DFT results

HISS predicts that Ba3InN3 (P63/m) has a calculated minimum direct band gap of 1.530 eV.

HISS gives CSi₂Sn (Fmm2) ((010) in-plane biaxial strain of +3%, no out-of-plane cell relaxation) a calculated minimum direct band gap of 0.577 eV, an E(ε) − E(0) of 28.06 meV/atom and an average in-plane stress (tensile positive) of 7.644 GPa.

r²SCANh predicts that BS (boron monosulfide) (Fmm2) (fixed BSe cell) has a calculated minimum direct band gap of 3.543 eV.

r2SCAN meta-GGA predicts that Y₂O₂Se (yttrium oxyselenide) (P3̄m1) ((0001) in-plane biaxial strain of +3.6%, no out-of-plane cell relaxation) has a calculated minimum direct band gap of 2.851 eV.

r2SCAN meta-GGA predicts that NaInO₂ (sodium indate) (I4̄2d) has a calculated minimum direct band gap of 1.926 eV. Experimentally, NaInO2 (R-3m) has a band gap of 3.9 eV (powder).

DD-RSH-CAM predicts that scheelite-type BaMoO4 (I41/a) has a calculated minimum direct band gap of 7.428 eV. In the lab, it shows an optical gap of 4.5 eV (scheelite, powder, ball-milled 5 h at 500 rpm, crystallite size 24 nm, UV-Vis absorption).

DFT-LDA gives HgI₂ (mercury diiodide) (Cmc2₁) a calculated minimum direct band gap of 2.140 eV. Experimentally, HgI2 (P42/nmc) has a band gap of 2.13 eV.

HSE06+D3(BJ) gives BiSb3SeTe5 (R3m) a calculated minimum direct band gap of 0.433 eV and a direction-averaged hole mass mh (harmonic mean) of 0.136 m_e.

HSE06 hybrid DFT gives Ba2SrZnS4 (Cmmm) a calculated minimum direct band gap of 2.195 eV.

DFT-LDA predicts that ordered In₀.₈Al₀.₂P (R3m) has a calculated minimum direct band gap of 0.721 eV. When In0.8Al0.2P (P63mc) is measured, the band gap is 1.8 eV (nanostructure, 300 K, broad cathodoluminescence peak assigned to the shell).

DFT-LDA gives ordered MgS₀.₂₅Se₀.₇₅ (R3m) a calculated minimum direct band gap of 2.438 eV.

HSE06 hybrid DFT gives ordered Al₀.₇₅Ga₀.₂₅P₀.₅As₀.₅ (Amm2) a calculated minimum direct band gap of 2.170 eV.

HSE06 hybrid DFT predicts that hexagonal dilithium peroxide ((0001) in-plane biaxial strain of +1.6%, no out-of-plane cell relaxation) has a calculated minimum direct band gap of 4.293 eV. Experimentally, unstrained LiO (P63/mmc) has an optical gap of 3.0 eV (powder, 295 K, UV/Vis diffuse reflectance).

HSE06 hybrid DFT gives ordered Mg₀.₆Zn₀.₄Te (I4̄m2) (fixed Cd₃Zn₂Te₅ cell) a calculated minimum direct band gap of 2.485 eV.

r²SCAN0 gives Bi₂CsF₇ (Cmmm) (P = 5 GPa) a calculated minimum direct band gap of 5.990 eV.

HSE06 hybrid DFT gives AuBa₂P (Fm3̄m) a calculated minimum direct band gap of 1.272 eV.

optB86b-vdW+U predicts that MgZnSSe (R3m) (-0.8% biaxial strain in the (10-10) plane) has a calculated minimum direct band gap of 2.095 eV.

DD-RSH-CAM gives AlAs₆Ga₄Sc (P3m1) (fixed ScGa₄AlP₆ cell) a calculated minimum direct band gap of 2.302 eV.

r2SCAN meta-GGA predicts that 27R-carborundum has a calculated minimum direct band gap of 3.616 eV. In the lab, SiC (3C, F-43m) shows a smallest direct gap of 5.8 eV (X5v-X1c critical point transition, assigned with band calculation, reflectivity).

HSE06 hybrid DFT gives F₆GeInNa (P312) a calculated minimum direct band gap of 5.033 eV.

HSEsol gives loellingite iron diarsenide (P = 4 GPa) (remark: doubtful: the k-points may have missed a band edge, or a crossing of bands) a calculated minimum direct band gap of 1.730 eV.

DD-r²SCANH predicts that ordered Cs₀.₅Rb₀.₅AuO₂ (Amm2) (P = 3 GPa) has a calculated minimum direct band gap of 5.097 eV.

r²SCAN0 predicts that MgTe (magnesium telluride) (R3m) (+1% (0001) biaxial strain) (remark: doubtful: the k-mesh, or the interpolation on it, may be too coarse) has a calculated minimum direct band gap of 4.128 eV. Measurements on unstrained MgTe (zincblende, F-43m) find a band gap of 3.4 eV (direct, low temperature).

LC-ωPBE predicts that GaIn₂P₃ (R3) has a calculated minimum direct band gap of 6.261 eV.

DFT-LDA predicts that Ca3Sb2S4Te2 (R-3m) (+0.75% biaxial strain in the (0001) plane) has a calculated minimum direct band gap of 0.886 eV.

PBEsol+D3(BJ) predicts that AgAlSe₂ (silver aluminium diselenide) (P3m1) (+0.75% uniaxial strain parallel to [11̄00]) has a calculated minimum direct band gap of 1.105 eV. As measured, unstrained AgAlSe2 (I-42d) has a band gap of 2.55 eV.

HSEsol gives α-gallium sesquioxide a calculated minimum direct band gap of 4.711 eV. Experiment gives Ga2O3 (R-3c) a smallest direct gap of 5.3 eV (α (corundum)).

HSE12 predicts that AlInN₃Sc (P3m1) (-0.75% uniaxial strain parallel to [11̄00]) has a calculated minimum direct band gap of 3.862 eV.

N12 predicts that Ga₂S₂Te (I4₁md) (+3% uniaxial strain parallel to [100]) has a calculated minimum direct band gap of 2.078 eV.

GW (G₀W₀@r²SCAN) predicts that Cs₄CuO₂RbTe (P4/mmm) (sheared by +1.12% between the [110] and [001] axes) has a calculated minimum direct band gap of 1.728 eV.

HSE06 hybrid DFT gives As₂BaCa₂OSr (I4mm) a calculated minimum direct band gap of 1.425 eV.

r2SCAN meta-GGA predicts that AlAs₂Ga₂P (P3m1) (P = 4 GPa) has a calculated minimum direct band gap of 1.843 eV.